Simulation summary

pyrite-type HInO2, started as Pa-3 / LDA / crystallographic density Dx 6.679 g/cm3 / average nearest-neighbor distance ⟨dNN⟩ 1.450 Å / lattice parameter a 5.278 Å / minimum nearest-neighbour distance for In 2.178 Å; vs observed: a = 5.315 Å (powder, X-ray diffraction); HInO2 (Pmn21): density = 6.25 g/cm³ (X-ray density)
PbMgSe2 (space group R3m) / rev-vdW-DF2 / crystallographic density Dx 5.550 g/cm3 / average nearest-neighbor distance ⟨dNN⟩ 2.668 Å / lattice parameter a 4.179 Å / length of lattice vector c 23.11 Å / average distance from the Mg site to its 4 nearest neighbors 2.595 Å
willemite-II silicon nitride, -1.5% biaxial strain in the (001) plane / PBEsol / crystallographic density Dx 3.512 g/cm3 / average nearest-neighbor distance ⟨dNN⟩ 1.738 Å / d_min(Si–first shell) 1.738 Å / longest Si–neighbour distance in the first coordination sphere 1.742 Å / strain perpendicular to the (001) plane 1.670 %; vs observed: unstrained Si3N4 (phase not stated): density = 3.18 g/cm³ (whiskers)
sodium tantalum sulfide (NaTaS3) (space group R3c) / PBEsol / crystallographic density Dx 4.802 g/cm3 / average nearest-neighbor distance ⟨dNN⟩ 2.410 Å / lattice parameter a 6.631 Å / length of lattice vector c 16.35 Å / average distance from the Ta site to its 6 nearest neighbors 2.434 Å
HfAl intermetallic (space group P4/mmm) / PBE / crystallographic density Dx 9.014 g/cm3 / average nearest-neighbor distance ⟨dNN⟩ 2.979 Å / lattice parameter a 3.017 Å / length of lattice vector c 4.159 Å / average distance from the Hf site to its 12 nearest neighbors 2.992 Å; vs observed: HfAl (Bf type, Cmcm): density = 8.97 g/cm³ (powder, directly measured density)
Co2HfPt2 (space group I4/mmm) / PBEsol / crystallographic density Dx 15.06 g/cm3 / average nearest-neighbor distance ⟨dNN⟩ 2.541 Å / lattice parameter a 3.415 Å / length of lattice vector c 12.98 Å / average distance from the Pt site to its 5 nearest neighbors 2.582 Å
PdCo2Si3 (space group P4mm) / LDA / crystallographic density Dx 7.232 g/cm3 / average nearest-neighbor distance ⟨dNN⟩ 2.309 Å / lattice parameter a 3.105 Å / length of lattice vector c 14.70 Å / average distance from the Co site to its 10 nearest neighbors 2.512 Å
titanium niobium nitride (TiNb5N6) (space group Cmmm) / r²SCAN / crystallographic density Dx 7.821 g/cm3 / average nearest-neighbor distance ⟨dNN⟩ 2.160 Å / lattice parameter a 4.365 Å / lattice constant b 13.19 Å / length of lattice vector c 4.400 Å / average distance from the Ti site to its 6 nearest neighbors 2.158 Å
CaYAl8 (space group Cmmm) / PBE / crystallographic density Dx 2.787 g/cm3 / average nearest-neighbor distance ⟨dNN⟩ 2.719 Å / lattice parameter a 6.007 Å / lattice constant b 11.44 Å / length of lattice vector c 5.979 Å / average distance from the Y site to its 16 nearest neighbors 3.405 Å
tantalum tungsten carbide (TaWC2) (space group Imma) / PBE / crystallographic density Dx 14.86 g/cm3 / average nearest-neighbor distance ⟨dNN⟩ 2.208 Å / lattice parameter a 6.269 Å / lattice constant b 8.859 Å / length of lattice vector c 6.258 Å
NbSe2Te2W (space group P3m1) / rev-vdW-DF2 / crystallographic density Dx 8.049 g/cm3 / average nearest-neighbor distance ⟨dNN⟩ 2.644 Å / lattice parameter a 3.485 Å / length of lattice vector c 13.53 Å / average distance from the Nb site to its 6 nearest neighbors 2.694 Å
Ge3PbSi2 (space group I-4m2) / PBE / crystallographic density Dx 5.279 g/cm3 / average nearest-neighbor distance ⟨dNN⟩ 2.501 Å / lattice parameter a 4.117 Å / length of lattice vector c 17.86 Å / average distance from the Pb site to its 4 nearest neighbors 2.705 Å
sodium bismuth selenide (Na3BiSe3) (space group P213) / PBE / crystallographic density Dx 4.644 g/cm3 / average nearest-neighbor distance ⟨dNN⟩ 2.870 Å / lattice parameter a 9.031 Å / average distance from the Bi site to its 3 nearest neighbors 2.736 Å
Ba2RuNbO6 (space group Fm-3m) / PBE / crystallographic density Dx 6.907 g/cm3 / average nearest-neighbor distance ⟨dNN⟩ 2.194 Å / lattice parameter a 8.158 Å / average distance from the Ba site to its 12 nearest neighbors 2.885 Å
As3Mg6P (space group R-3m) / PBEsol / crystallographic density Dx 2.916 g/cm3 / average nearest-neighbor distance ⟨dNN⟩ 2.614 Å / lattice parameter a 8.591 Å / length of lattice vector c 10.73 Å / average distance from the Mg site to its 4 nearest neighbors 2.649 Å
zirconium tantalum silicide (ZrTaSi2) (space group Pmmm) / PBEsol / crystallographic density Dx 8.293 g/cm3 / average nearest-neighbor distance ⟨dNN⟩ 2.652 Å / lattice parameter a 3.708 Å / lattice constant b 3.791 Å / length of lattice vector c 4.677 Å / average distance from the Zr site to its 12 nearest neighbors 2.882 Å
zirconium titanium oxide (ZrTi3O8) (space group P-4m2) / PBE / crystallographic density Dx 4.045 g/cm3 / average nearest-neighbor distance ⟨dNN⟩ 1.982 Å / lattice parameter a 3.861 Å / length of lattice vector c 9.993 Å / average distance from the Zr site to its 6 nearest neighbors 2.089 Å
BiNbSe4 (space group Cm) / PBE / crystallographic density Dx 6.041 g/cm3 / average nearest-neighbor distance ⟨dNN⟩ 2.636 Å / lattice parameter a 13.63 Å / lattice constant b 3.674 Å / length of lattice vector c 6.854 Å / interaxial angle β in the conventional cell 98.32 °
Nb4CAs3 (space group Pmmm) / PBEsol / crystallographic density Dx 7.700 g/cm3 / average nearest-neighbor distance ⟨dNN⟩ 2.398 Å / lattice parameter a 3.405 Å / lattice constant b 5.018 Å / length of lattice vector c 7.678 Å / average distance from the As site to its 6 nearest neighbors 2.657 Å
ilmenite-type zinc metastannate / PBEsol / crystallographic density Dx 6.745 g/cm3 / average nearest-neighbor distance ⟨dNN⟩ 2.030 Å / lattice parameter a 5.311 Å / length of lattice vector c 14.03 Å / minimum nearest-neighbour distance for Sn 2.047 Å; vs observed: a = 5.284, c = 14.091 Å (powder, X-ray diffraction)
PbWO4 (space group I41/amd) / PBE / crystallographic density Dx 7.012 g/cm3 / average nearest-neighbor distance ⟨dNN⟩ 1.927 Å / lattice parameter a 7.853 Å / length of lattice vector c 6.990 Å / average distance from the Pb site to its 8 nearest neighbors 2.688 Å; vs observed: PbWO4 (stolzite, tetragonal, I41/a): density = 8.411 g/cm³ (X-ray)
indium mercury oxide (InHgO) (space group P4/mmm) / PBEsol / crystallographic density Dx 9.714 g/cm3 / average nearest-neighbor distance ⟨dNN⟩ 2.420 Å / lattice parameter a 3.412 Å / length of lattice vector c 4.865 Å / average distance from the Hg site to its 4 nearest neighbors 2.413 Å
Ga2AlAs3 (space group Cm) / PBEsol / crystallographic density Dx 4.752 g/cm3 / average nearest-neighbor distance ⟨dNN⟩ 2.451 Å / lattice parameter a 20.76 Å / lattice constant b 4.000 Å / length of lattice vector c 6.584 Å / interaxial angle β in the conventional cell 90.01 °
schafarzikite (FeO4Sb2) / PBE / crystallographic density Dx 5.377 g/cm3 / average nearest-neighbor distance ⟨dNN⟩ 2.013 Å / lattice parameter a 8.702 Å / length of lattice vector c 5.928 Å / average distance from the Fe site to its 6 nearest neighbors 2.128 Å; vs observed: density = 5.53 g/cm³ (schafarzikite, single crystal), a = 8.616, c = 5.921 Å (powder)
CaFeCoBi2 intermetallic (space group I-4m2) / PBE / crystallographic density Dx 8.248 g/cm3 / average nearest-neighbor distance ⟨dNN⟩ 2.831 Å / lattice parameter a 3.728 Å / length of lattice vector c 16.59 Å / average distance from the Bi site to its 4 nearest neighbors 2.746 Å
calcium cadmium zinc oxide (Ca2CdZnO4) (space group P4/mmm) / PBE / crystallographic density Dx 5.090 g/cm3 / average nearest-neighbor distance ⟨dNN⟩ 2.352 Å / lattice parameter a 4.725 Å / length of lattice vector c 4.704 Å / average distance from the Ca site to its 6 nearest neighbors 2.359 Å
cubic diamond (carbon) / PBEsol / crystallographic density Dx 3.546 g/cm3 / average nearest-neighbor distance ⟨dNN⟩ 1.540 Å / lattice parameter a 3.557 Å / minimum nearest-neighbour distance for C 1.540 Å; vs observed: density = 3.51 g/cm³ (diamond, type IIa), a = 3.567 Å (diamond, 298 K, recovered after high-pressure laser heating, powder XRD)
NbTi2Ni2Si3 (space group Pm) / PBEsol / crystallographic density Dx 5.904 g/cm3 / average nearest-neighbor distance ⟨dNN⟩ 2.386 Å / lattice parameter a 4.449 Å / lattice constant b 3.495 Å / length of lattice vector c 7.076 Å / interaxial angle β in the conventional cell 93.94 °
TiVS2Se2 (space group P2/m) / PBE+D3(BJ) / crystallographic density Dx 4.871 g/cm3 / average nearest-neighbor distance ⟨dNN⟩ 2.407 Å / lattice parameter a 5.741 Å / lattice constant b 3.310 Å / length of lattice vector c 5.757 Å / interaxial angle β in the conventional cell 91.26 °
PbMgS2 (space group I4/mcm) / r²SCAN / crystallographic density Dx 5.592 g/cm3 / average nearest-neighbor distance ⟨dNN⟩ 2.648 Å / lattice parameter a 7.256 Å / length of lattice vector c 6.670 Å / average distance from the Mg site to its 4 nearest neighbors 2.482 Å
ruthenium cobalt platinum silicide (RuCoPtSi6) (space group Cmcm) / PBE / crystallographic density Dx 6.562 g/cm3 / average nearest-neighbor distance ⟨dNN⟩ 2.394 Å / lattice parameter a 5.501 Å / lattice constant b 17.65 Å / length of lattice vector c 5.459 Å
rock-salt AgF (space group Fm-3m) / PBE / crystallographic density Dx 6.676 g/cm3 / average nearest-neighbor distance ⟨dNN⟩ 2.508 Å / lattice parameter a 5.016 Å / average distance from the Ag site to its 6 nearest neighbors 2.508 Å; vs observed: density = 7.076 g/cm³ (293 K), a = 4.936 Å (rock salt, 300 K, powder X-ray diffraction)